{"formula": "BaTa2Sb2O11", "sg": "No. 8", "xc": "SevenNet-0 (machine-learned potential)", "remark": "without LO-TO splitting", "highest zone-center phonon [cm⁻¹]": 947}
{"formula": "MgAu2Ga", "sg": "Fm-3m", "xc": "DFT-LDA", "calculated band gap [eV]": 0.00}
{"formula": "Li2MnSnSe4", "sg": "No. 82", "case": "+1.5% biaxial strain in the (110) plane", "xc": "r2SCAN meta-GGA", "remark": "doubtful", "hole mass (harmonic mean over directions) [m_e]": 0.911}
{"formula": "MnCoZn2", "sg": "I4/mmm", "case": "at 3 GPa", "xc": "OFR2", "magnetic moment [μB per atom]": 1.18}
{"formula": "C8H10N2", "sg": "No. 14", "case": "at 4 GPa", "xc": "rVV10", "electron effective mass [electron masses]": 1.44}
{"formula": "RhPt8", "sg": "I4/mmm", "xc": "MACE-MPA-0 (machine-learned potential)", "elastic constant C44 [GPa]": 77.04, "Poisson's ratio (Hill average)": 0.389, "longitudinal speed of sound in a polycrystal [km/s]": 4.067, "transverse speed of sound in a polycrystal [km/s]": 1.735, "elastic Debye temperature [K]": 234.0}
{"formula": "orthorhombic antimony triselenide", "xc": "HSE06+D3", "electron effective mass [electron masses]": 0.31, "experimental value": "electron mass = 2.2 m_e"}
{"formula": "chalcopyrite copper gallium telluride", "case": "+0.5% uniaxial strain along [110]", "xc": "evGW@r2SCAN", "calculated smallest direct gap [eV]": 1.139, "experimental value": "unstrained CuGaTe2 (chalcopyrite, I-42d): band gap = 1.23 eV"}
{"formula": "Co2NiCu3Sn2", "sg": "Pm", "case": "-0.5% uniaxial strain along [001]", "xc": "SOGGA11", "density of states within about 0.2 eV of the Fermi level [states/eV per atom]": 0.792, "spin polarisation near the Fermi level [%]": -31.55, "largest spin moment on one atom [μB]": 0.813}
{"formula": "FeRhCo2", "sg": "No. 123", "xc": "TPSS", "magnetic moment [μB per atom]": 1.73}
{"formula": "Ru7Sn3", "sg": "No. 12", "xc": "HSE12s", "density of states within about 0.2 eV of the Fermi level [states/eV per atom]": 0.365}
{"formula": "HgSe", "sg": "P3221", "xc": "PET-MAD-S 1.6 (machine-learned potential)", "volume [Å³ per atom]": 28.0, "experimental value": "HgSe (F-43m): volume = 27.98 Å³/atom (diffraction)"}